{"compound": "ordered GaSe0.5S0.5", "system": "neutral missing Ga atom (next to 1 Ga and 3 Se) in a sheet, calculated in a cell of 36 atoms", "method": "PBE", "max. atomic spin moment ms [μB]": 0.137}
{"compound": "MoSeTe", "space_group": "P-6m2", "system": "Br substituting for Se, 1 in 8", "method": "B3LYP", "max. atomic spin moment ms [μB]": 0.571}
{"compound": "nickel bromide", "space_group": "R-3m, No. 166", "system": "sheet, 2-layer-thick film", "method": "LDA", "max. atomic spin moment ms [μB]": 1.344}
{"compound": "VTaMoNbO8", "space_group": "Cmm2, No. 35", "method": "PBE", "max. atomic spin moment ms [μB]": 1.802}
{"compound": "sodium ferrite", "space_group": "C2/m, No. 12", "method": "r2SCAN", "max. atomic spin moment ms [μB]": 4.070, "lab value": "NaFeO2 (β, Pna21): ordered moment 4.2 μB (for Fe, 290 K)"}
{"compound": "tolbachite (copper(II) chloride)", "method": "LDA+U", "max. atomic spin moment ms [μB]": 0.510, "lab value": "ordered moment 0.5 μB (for Cu, at 2 K, by neutron diffraction, on a powder)"}
{"compound": "tavorite LiHFePO5", "system": "neutral missing O atom (site 1 of 5), calculated in a cell of 36 atoms", "method": "PBE", "remark": "not the ground state", "max. atomic spin moment ms [μB]": 3.845}
{"compound": "manganese(II) metaphosphate", "space_group": "P-31m, No. 162", "method": "PBE", "max. atomic spin moment ms [μB]": 4.904}
{"compound": "VSnS4", "space_group": "P2/m, No. 10", "system": "sheet, layer number N = 1", "method": "LDA", "max. atomic spin moment ms [μB]": 0.614}
{"compound": "Sr2HfRuO6", "space_group": "I4/m, No. 87", "method": "HSE06", "max. atomic spin moment ms [μB]": 1.191}
{"compound": "NiWO4", "space_group": "P2/c", "method": "PBE", "max. atomic spin moment ms [μB]": 1.555, "lab value": "ordered moment 2.25 μB (single crystal, for Ni, single-crystal neutron diffraction)"}
{"compound": "HfVO4", "space_group": "Cmmm, No. 65", "method": "WC", "max. atomic spin moment ms [μB]": 1.003}
{"compound": "tantalum pentoxide", "space_group": "Pmmn, No. 59", "system": "Hf dopant on a Ta site, dopant: Hf, 25%", "method": "r2SCAN", "max. atomic spin moment ms [μB]": 0.294}
{"compound": "MgY2Te4", "space_group": "P-6m2, No. 187", "system": "neutral Y antisite on the Mg site, calculated in a cell of 28 atoms", "method": "PBEsol", "max. atomic spin moment ms [μB]": 0.136}
{"compound": "CuRh2O4", "space_group": "Fd-3m", "method": "LDA", "max. atomic spin moment ms [μB]": 0.116, "lab value": "CuRh2O4 (I41/amd): ordered moment 0.56 μB (for Cu, reduced by quantum fluctuations, at 4 K, by neutron diffraction, on a powder)"}
{"compound": "(11-20)-oriented NaCrSe2 surface", "space_group": "R-3m, No. 166", "system": "7.3 Å slab", "method": "LDA", "max. atomic spin moment ms [μB]": 2.909}